First-principles data

r2SCAN run on TaTiHfN3 (P-3m1), +1.5% biaxial strain in the (0001) plane finished: calculated bandgap energy = 0.00 eV
PET-OMat-S (machine-learned potential) run on B2 ScRh (Pm-3m) finished: volume = 16.9 Å^3/atom [lab value: volume = 16.45 Å³/atom (diffraction)]